Calculated properties

According to HSEsol, TiW5Sb2 (P-4m2) has a cell volume per atom of 16 Å³/atom.
According to PBEsol, K2SrOsO6 (Fm-3m, No. 225) has a cell volume per atom of 16 Å³/atom.
According to r²SCAN, ordered Mg0.5Hg0.5S (Cm, No. 8) has a cell volume per atom of 22 Å³/atom.
According to r²SCAN, MgHgGe2As4 (I-4, No. 82) has a cell volume per atom of 25 Å³/atom.
At the PBEsol+D3 level, ordered ZnS0.8Se0.2 (R3m, No. 160) shows a cell volume per atom of 20 Å³/atom.
According to r²SCAN, Rb2AuCuS2 (C2/m, No. 12) has a cell volume per atom of 32 Å³/atom.
At the PBEsol level, ZnIn2SnAs4 (I-42m, No. 121) shows a cell volume per atom of 27 Å³/atom.
According to SCAN+rVV10, V2SiMoC4 (P3m1, No. 156) has a cell volume per atom of 11 Å³/atom.
At the HSE06 level, Al7As2Sb5 (R3m, No. 160) shows a cell volume per atom of 27 Å³/atom.
Experimentally, Cu2ZnSnS4 (I-4) has a volume of 20.02 Å³/atom (293 K, diffraction). According to LDA, stannite-type Cu2ZnSnS4 has a cell volume per atom of 19 Å³/atom.
According to LDA, Rb3SeF (Pm-3m, No. 221) has a cell volume per atom of 28 Å³/atom.
According to OFR2, SrGa3Al (I4mm, No. 107) has a cell volume per atom of 21 Å³/atom.